DFT results

[r2SCAN] Hf2CuGe2 in No. 12: minimum Grüneisen parameter of zone-center modes above 50 cm⁻¹ = 1.48, Grüneisen parameter γ of the highest Γ-point mode = 1.93, pressure coefficient of the highest zone-center phonon frequency = 3.52 cm⁻¹ per GPa, frequency of the highest optical mode at q = 0 neglecting LO–TO splitting = 269 1/cm, pressure coefficient of the highest-frequency Raman mode = 3.52 cm⁻¹ per GPa, bulk modulus B under hydrostatic conditions = 148 GPa
[r2SCAN] HfNiGe in Pnma: minimum Grüneisen parameter of zone-center modes above 50 cm⁻¹ = 1.38, Grüneisen parameter γ of the highest Γ-point mode = 1.85, pressure coefficient of the highest zone-center phonon frequency = 2.98 cm⁻¹ per GPa, frequency of the highest optical mode at q = 0 neglecting LO–TO splitting = 276 1/cm, pressure coefficient of the highest-frequency Raman mode = 2.98 cm⁻¹ per GPa, bulk modulus B under hydrostatic conditions = 171 GPa
[r2SCAN] ErRh2Si2 in I4/mmm: minimum Grüneisen parameter of zone-center modes above 50 cm⁻¹ = 1.19, Grüneisen parameter γ of the highest Γ-point mode = 2.44, pressure coefficient of the highest zone-center phonon frequency = 6.70 cm⁻¹ per GPa, frequency of the highest optical mode at q = 0 neglecting LO–TO splitting = 468 1/cm, pressure coefficient of the highest-frequency Raman mode = 6.70 cm⁻¹ per GPa, bulk modulus B under hydrostatic conditions = 171 GPa
[r2SCAN] NiIr3Si2 in P21/m: minimum Grüneisen parameter of zone-center modes above 50 cm⁻¹ = 1.15, Grüneisen parameter γ of the highest Γ-point mode = 1.47, pressure coefficient of the highest zone-center phonon frequency = 2.07 cm⁻¹ per GPa, frequency of the highest optical mode at q = 0 neglecting LO–TO splitting = 381 1/cm, pressure coefficient of the highest-frequency Raman mode = 1.83 cm⁻¹ per GPa, bulk modulus B under hydrostatic conditions = 272 GPa
[r2SCAN] Ti2Si in No. 140: minimum Grüneisen parameter of zone-center modes above 50 cm⁻¹ = 1.22, Grüneisen parameter γ of the highest Γ-point mode = 1.80, pressure coefficient of the highest zone-center phonon frequency = 5.60 cm⁻¹ per GPa, frequency of the highest optical mode at q = 0 neglecting LO–TO splitting = 454 1/cm, pressure coefficient of the highest-frequency Raman mode = 3.61 cm⁻¹ per GPa, bulk modulus B under hydrostatic conditions = 146 GPa
[r2SCAN] AuSi in Cmcm: minimum Grüneisen parameter of zone-center modes above 50 cm⁻¹ = -0.59, Grüneisen parameter γ of the highest Γ-point mode = 0.39, pressure coefficient of the highest zone-center phonon frequency = 5.52 cm⁻¹ per GPa, frequency of the highest optical mode at q = 0 neglecting LO–TO splitting = 421 1/cm, pressure coefficient of the highest-frequency Raman mode = 5.52 cm⁻¹ per GPa, bulk modulus B under hydrostatic conditions = 30 GPa
[r2SCAN] HfNi2Si3 in I4/mmm: minimum Grüneisen parameter of zone-center modes above 50 cm⁻¹ = 1.07, Grüneisen parameter γ of the highest Γ-point mode = 1.72, pressure coefficient of the highest zone-center phonon frequency = 4.69 cm⁻¹ per GPa, frequency of the highest optical mode at q = 0 neglecting LO–TO splitting = 482 1/cm, pressure coefficient of the highest-frequency Raman mode = 4.69 cm⁻¹ per GPa, bulk modulus B under hydrostatic conditions = 176 GPa
[r2SCAN] NdIrGe in Pnma: minimum Grüneisen parameter of zone-center modes above 50 cm⁻¹ = -1.31, Grüneisen parameter γ of the highest Γ-point mode = 1.61, pressure coefficient of the highest zone-center phonon frequency = 2.54 cm⁻¹ per GPa, frequency of the highest optical mode at q = 0 neglecting LO–TO splitting = 205 1/cm, pressure coefficient of the highest-frequency Raman mode = 2.54 cm⁻¹ per GPa, bulk modulus B under hydrostatic conditions = 130 GPa
[r2SCAN] Sc2Si3 in No. 43: minimum Grüneisen parameter of zone-center modes above 50 cm⁻¹ = 0.96, Grüneisen parameter γ of the highest Γ-point mode = 1.65, pressure coefficient of the highest zone-center phonon frequency = 5.92 cm⁻¹ per GPa, frequency of the highest optical mode at q = 0 neglecting LO–TO splitting = 386 1/cm, pressure coefficient of the highest-frequency Raman mode = 5.92 cm⁻¹ per GPa, bulk modulus B under hydrostatic conditions = 108 GPa
[r2SCAN] Cu2BeGeTe4 in I-4: minimum Grüneisen parameter of zone-center modes above 50 cm⁻¹ = -0.78, Grüneisen parameter γ of the highest Γ-point mode = 1.76, pressure coefficient of the highest zone-center phonon frequency = 13.41 cm⁻¹ per GPa, frequency of the highest optical mode at q = 0 neglecting LO–TO splitting = 433 1/cm, pressure coefficient of the highest-frequency Raman mode = 13.41 cm⁻¹ per GPa, bulk modulus B under hydrostatic conditions = 57 GPa
[r2SCAN] YAl2Ge2 in No. 164: minimum Grüneisen parameter of zone-center modes above 50 cm⁻¹ = 1.13, Grüneisen parameter γ of the highest Γ-point mode = 1.54, pressure coefficient of the highest zone-center phonon frequency = 5.95 cm⁻¹ per GPa, frequency of the highest optical mode at q = 0 neglecting LO–TO splitting = 301 1/cm, pressure coefficient of the highest-frequency Raman mode = 5.95 cm⁻¹ per GPa, bulk modulus B under hydrostatic conditions = 78 GPa
[r2SCAN] stannite Cu2CdSiTe4 in I-42m: minimum Grüneisen parameter of zone-center modes above 50 cm⁻¹ = -0.10, Grüneisen parameter γ of the highest Γ-point mode = 1.25, pressure coefficient of the highest zone-center phonon frequency = 7.88 cm⁻¹ per GPa, frequency of the highest optical mode at q = 0 neglecting LO–TO splitting = 350 1/cm, pressure shift rate dν/dP of the highest-wavenumber Raman band = 7.88 cm⁻¹ per GPa, bulk modulus B under hydrostatic conditions = 55 GPa
[r²SCAN+rVV10] stannite-type Cu2HgGeTe4: minimum Grüneisen parameter of zone-center modes above 50 cm⁻¹ = -0.42, Grüneisen parameter γ of the highest Γ-point mode = 1.47, pressure coefficient of the highest-frequency Raman mode = 6.11 cm⁻¹ per GPa, pressure coefficient of the highest zone-center phonon frequency = 6.11 cm⁻¹ per GPa, frequency of the highest optical mode at q = 0 neglecting LO–TO splitting = 227 1/cm, bulk modulus B under hydrostatic conditions = 55 GPa
[r²SCAN+rVV10] HgAu2SnTeS3 in No. 8: minimum Grüneisen parameter of zone-center modes above 50 cm⁻¹ = -0.45, Grüneisen parameter γ of the highest Γ-point mode = 0.36, pressure coefficient of the highest-frequency Raman mode = 3.80 cm⁻¹ per GPa, pressure coefficient of the highest zone-center phonon frequency = 3.80 cm⁻¹ per GPa, frequency of the highest optical mode at q = 0 neglecting LO–TO splitting = 346 1/cm, bulk modulus B under hydrostatic conditions = 33 GPa
[r2SCAN] Dy3Co2Ge4 in No. 12: minimum Grüneisen parameter of zone-center modes above 50 cm⁻¹ = 1.08, Grüneisen parameter γ of the highest Γ-point mode = 1.57, pressure coefficient of the highest zone-center phonon frequency = 4.43 cm⁻¹ per GPa, frequency of the highest optical mode at q = 0 neglecting LO–TO splitting = 281 1/cm, pressure coefficient of the highest-frequency Raman mode = 4.43 cm⁻¹ per GPa, bulk modulus B under hydrostatic conditions = 100 GPa
[r²SCAN+rVV10] AlGe2Bi in Cc: minimum Grüneisen parameter of zone-center modes above 50 cm⁻¹ = -2.00, Grüneisen parameter γ of the highest Γ-point mode = 1.40, pressure coefficient of the highest-frequency Raman mode = 9.20 cm⁻¹ per GPa, pressure coefficient of the highest zone-center phonon frequency = 9.20 cm⁻¹ per GPa, frequency of the highest optical mode at q = 0 neglecting LO–TO splitting = 368 1/cm, bulk modulus B under hydrostatic conditions = 56 GPa
[r2SCAN] sulvanite Cu3NbTe4 in P-43m: minimum Grüneisen parameter of zone-center modes above 50 cm⁻¹ = -0.20, Grüneisen parameter γ of the highest Γ-point mode = 0.28, pressure coefficient of the highest zone-center phonon frequency = 2.09 cm⁻¹ per GPa, frequency of the highest optical mode at q = 0 neglecting LO–TO splitting = 263 1/cm, pressure shift rate dν/dP of the highest-wavenumber Raman band = 2.09 cm⁻¹ per GPa, bulk modulus B under hydrostatic conditions = 35 GPa
[r2SCAN] chalcopyrite CuAlS2: minimum Grüneisen parameter of zone-center modes above 50 cm⁻¹ = -0.05, Grüneisen parameter γ of the highest Γ-point mode = 1.40, pressure coefficient of the highest zone-center phonon frequency = 7.03 cm⁻¹ per GPa, frequency of the highest optical mode at q = 0 neglecting LO–TO splitting = 442 1/cm, pressure coefficient of the highest-frequency Raman mode = 7.03 cm⁻¹ per GPa, bulk modulus B under hydrostatic conditions = 88 GPa [experimental value: highest zone-centre phonon 446 cm⁻¹ (single crystal, 300 K, Raman scattering)]
[r2SCAN] Zr4Co4Ge7 in I4/mmm: minimum Grüneisen parameter of zone-center modes above 50 cm⁻¹ = 0.96, Grüneisen parameter γ of the highest Γ-point mode = 2.15, pressure coefficient of the highest zone-center phonon frequency = 4.07 cm⁻¹ per GPa, frequency of the highest optical mode at q = 0 neglecting LO–TO splitting = 297 1/cm, pressure coefficient of the highest-frequency Raman mode = 2.65 cm⁻¹ per GPa, bulk modulus B under hydrostatic conditions = 157 GPa
[r2SCAN] Cs2LiTmCl6 in Fm-3m: minimum Grüneisen parameter of zone-center modes above 50 cm⁻¹ = 0.84, Grüneisen parameter γ of the highest Γ-point mode = 0.97, pressure coefficient of the highest zone-center phonon frequency = 11.74 cm⁻¹ per GPa, frequency of the highest optical mode at q = 0 neglecting LO–TO splitting = 286 1/cm, pressure shift rate dν/dP of the highest-wavenumber Raman band = 11.74 cm⁻¹ per GPa, bulk modulus B under hydrostatic conditions = 24 GPa
[r2SCAN] Ca3ScSi8 in No. 115: minimum Grüneisen parameter of zone-center modes above 50 cm⁻¹ = -0.53, Grüneisen parameter γ of the highest Γ-point mode = 1.00, pressure coefficient of the highest zone-center phonon frequency = 7.71 cm⁻¹ per GPa, frequency of the highest optical mode at q = 0 neglecting LO–TO splitting = 528 1/cm, pressure coefficient of the highest-frequency Raman mode = 7.71 cm⁻¹ per GPa, bulk modulus B under hydrostatic conditions = 68 GPa
[r²SCAN+rVV10] CuCd2InS4 in I-42m: minimum Grüneisen parameter of zone-center modes above 50 cm⁻¹ = -2.05, Grüneisen parameter γ of the highest Γ-point mode = 1.25, pressure coefficient of the highest-frequency Raman mode = 5.60 cm⁻¹ per GPa, pressure coefficient of the highest zone-center phonon frequency = 5.60 cm⁻¹ per GPa, frequency of the highest optical mode at q = 0 neglecting LO–TO splitting = 311 1/cm, bulk modulus B under hydrostatic conditions = 69 GPa
[r2SCAN] Nb2NiSi2 in No. 71: minimum Grüneisen parameter of zone-center modes above 50 cm⁻¹ = 1.49, Grüneisen parameter γ of the highest Γ-point mode = 1.82, pressure coefficient of the highest zone-center phonon frequency = 4.12 cm⁻¹ per GPa, frequency of the highest optical mode at q = 0 neglecting LO–TO splitting = 485 1/cm, pressure coefficient of the highest-frequency Raman mode = 4.12 cm⁻¹ per GPa, bulk modulus B under hydrostatic conditions = 215 GPa
[r2SCAN] LuRu2Si2 in No. 139: minimum Grüneisen parameter of zone-center modes above 50 cm⁻¹ = 0.70, Grüneisen parameter γ of the highest Γ-point mode = 2.43, pressure coefficient of the highest zone-center phonon frequency = 6.15 cm⁻¹ per GPa, frequency of the highest optical mode at q = 0 neglecting LO–TO splitting = 431 1/cm, pressure coefficient of the highest-frequency Raman mode = 6.15 cm⁻¹ per GPa, bulk modulus B under hydrostatic conditions = 170 GPa
[r2SCAN] ErIrGe2 in No. 71: minimum Grüneisen parameter of zone-center modes above 50 cm⁻¹ = 0.60, Grüneisen parameter γ of the highest Γ-point mode = 2.40, pressure coefficient of the highest zone-center phonon frequency = 4.74 cm⁻¹ per GPa, frequency of the highest optical mode at q = 0 neglecting LO–TO splitting = 271 1/cm, pressure coefficient of the highest-frequency Raman mode = 4.74 cm⁻¹ per GPa, bulk modulus B under hydrostatic conditions = 138 GPa